Simulation summary

ZrGeO4 (Cmmm), -1.5% equibiaxial strain in (001) by MS2 → calculated lowest direct bandgap 1.784 eV
In2GaAlN4 (R3m) by PBE0+SOC → calculated lowest direct bandgap 2.296 eV
KAuO2 (Cmcm) by HSE06 → calculated lowest direct bandgap 3.848 eV
Mg2SeTe (P3m1) by HSE06 → calculated lowest direct bandgap 2.633 eV
InGa2Al3As4Sb2 (Cm), uniaxial [100] strain of -3% by PBEsol (remark: doubtful: the gap is so narrow that the bands may be crossed or inverted) → calculated lowest direct bandgap 0.103 eV
Sr2AlAsO6 (Fm-3m), uniaxial [111] strain of +2% by r²SCAN+D3(BJ)-ATM → calculated lowest direct bandgap 2.104 eV
Na2MgZrSe4 (P2/m), +1% biaxial strain in (010), no Poisson relaxation by HSE06 → calculated lowest direct bandgap 1.499 eV
Ag2ZnSiS4 (Pmn21), +2% biaxial strain in the (001) plane by PBEsol+D3 → calculated lowest direct bandgap 1.511 eV [measured: unstrained Ag2ZnSiS4 (Pc): optical gap = 3.28 eV (at an unstated temperature, by diffuse reflectance spectroscopy)]